TiMo in Pm-3m
functional: PBEsol
V/N: 15.3 Å^3/atom

Ag3 In1 in No. 164
functional: optB86b-vdW
V/N: 18.8 Å^3/atom
measured: Ag3 In1 (Pm-3m): volume = 17.79 Å³/atom (diffraction)